1. HfPt5 (space group Cmmm): HSE06 bulk modulus 248 GPa
2. MgSc2SiO6 (space group R3, #146): evGW0@r²SCAN computed band gap 7.9 eV
3. CaGa2As2O7 (space group R32, #155): TASK mean electron mass 1.55 m_e
4. T2-MgAl2C2: r²SCAN+D4 computed band gap 2.1 eV
5. rhombohedral Al4C3, +2.4% axial strain in the [11-20] direction: PBEsol volume 12 Å³/atom; vs experiment: unstrained Al4C3 (R-3m): volume 11.42 Å³/atom (diffraction)
6. BaBSe3 (space group P1, #1), at the lattice parameters of BaBS3: PBEsol (remark: doubtful) mean electronic relative permittivity 7.453, long-wavelength refractive index (mean over directions) 2.730
7. Al6P2As3Sb (space group Pmm2, #25): r²SCAN+rVV10 (remark: doubtful) mean electron mass 0.31 m_e
8. ScZnIn (space group F-43m, #216): HSE12s density of states within about 0.2 eV of the Fermi level 0.192 states/eV per atom, mean Fermi velocity 4.875 10⁵ m/s, shear modulus (Hill average) 46.41 GPa, Young's modulus (Hill average) 113.8 GPa, elastic constant C11 121.7 GPa, elastic constant C12 42.96 GPa
9. WIr (space group P4/mmm): r²SCAN+rVV10 energy of formation -0.3 eV/atom
10. Fr2WOCl5 (space group I4mm), +3% biaxial strain in the (001) plane, other dimensions held: r2SCAN lowest optical phonon at the zone centre (negative if imaginary) 19.35 cm⁻¹
11. Zn2GaPN4 (space group I-4): PBEsol hole mass (harmonic mean over directions) 0.999 m_e, shear modulus (Hill average) 104.5 GPa, Young's modulus (Hill average) 266.1 GPa, elastic constant C11 287.0 GPa, elastic constant C12 140.8 GPa
12. Pb2MgSnTe4 (space group R3m), +2% biaxial strain in the (11-20) plane, other dimensions held: PBEsol (remark: without LO-TO splitting) top optical phonon 190 cm-1
13. Cs2PbGeBr6 (space group R-3, #148), at a pressure of 3 GPa: PBEsol lowest optical phonon at the zone centre (negative if imaginary) 16.34 cm⁻¹
14. ordered Zr0.5Hf0.5Ru (space group P4/mmm, #123): r2SCAN density 11.46 g/cm³, mean distance to the nearest neighbour 2.806 Å, lattice constant a 3.245 Å, lattice constant c 6.493 Å, mean distance from the Hf site to its 8 nearest neighbours 2.801 Å
15. ordered Sr0.5Ca0.5Cl2 (space group P4/mmm, #123): HSE06 computed band gap 6.3 eV
16. ZrPtCuSn (space group F-43m, #216): HSE06 density of states within about 0.2 eV of the Fermi level 0.309 states/eV per atom, mean Fermi velocity 7.007 10⁵ m/s
17. VPd3 (space group Pm-3m): SevenNet-0 (machine-learned potential) (remark: not the ground state) shear modulus (Hill average) 56.99 GPa, Young's modulus (Hill average) 152.7 GPa, elastic constant C11 202.6 GPa, elastic constant C12 137.4 GPa, elastic constant C44 82.83 GPa, Poisson's ratio (Hill average) 0.340; vs experiment: VPd3 (I4/mmm): shear modulus 75.5 GPa (ultrasonic sound velocities at 10 MHz)
18. Co2Pt2IrAl (space group P4mm), on the lattice of Co2Pt2NiAl: OFR2 computed band gap 0.0 eV
19. AgRhS2 (space group R-3m, #166): r2SCAN energy of formation -0.5 eV/atom
20. YHg2 (space group P6/mmm, #191): r2SCAN density of states within about 0.2 eV of the Fermi level 0.597 states/eV per atom, mean Fermi velocity 5.991 10⁵ m/s
21. CaPd2Sb (space group R-3m), on the lattice of SrPd2Sb: BEEF-vdW density of states within about 0.2 eV of the Fermi level 0.473 states/eV per atom, mean Fermi velocity 5.787 10⁵ m/s
22. Y2CuZnAs2O2 (space group P-4m2, #115), +1.6% equibiaxial strain in (110): MACE-MPA-0 (machine-learned potential) (remark: without LO-TO splitting) top optical phonon 479 cm-1
23. Na4BaAs2 (space group R-3m): PET-MAD-S 1.6 (machine-learned potential) (remark: without LO-TO splitting) top optical phonon 219 cm-1
24. CsK2InCl6 (space group R3), -1% biaxial strain in the (0001) plane: SG4 mean electronic relative permittivity 2.498, long-wavelength refractive index (mean over directions) 1.581, birefringence (extraordinary less ordinary index) -0.003
25. ordered Mg0.75Cd0.25O (space group Imm2, #44), at the lattice parameters of Mg3ZnO4: HSE06 computed band gap 3.6 eV
26. BaCu2AlS4 (space group I-42m): r2SCAN (remark: doubtful) resistivity from phonons at 300 K (in the basal plane) 106.9 μΩ cm, resistivity from phonons at 300 K (along c) 216.7 μΩ cm, electron-phonon coupling constant λ 0.617, electrons' mean free path at 300 K 2.954 nm
27. CsBiS2 (space group R3m, #160): PBEsol+D3(BJ) hole mass (harmonic mean over directions) 1.245 m_e
28. MoW2Ru3Ni6 (space group C2/m, #12): BLYP (remark: doubtful: it includes the strain energy of another functional's geometry) energy of formation 0.0 eV/atom
29. Na2MgHgF6 (space group R3, #146), -0.5% axial strain in the [1-100] direction: r2SCAN static permittivity 6
30. Na2AlGaS4 (space group I-42m, #121): WC bulk modulus 37 GPa
31. ordered Hf0.5Ti0.5Al2 (space group F-43m, #216): PBEsol lowest optical phonon at the zone centre (negative if imaginary) 136.7 cm⁻¹
32. LaTaNbIr2 (space group I-4m2, #119): SCAN density of states within about 0.2 eV of the Fermi level 0.617 states/eV per atom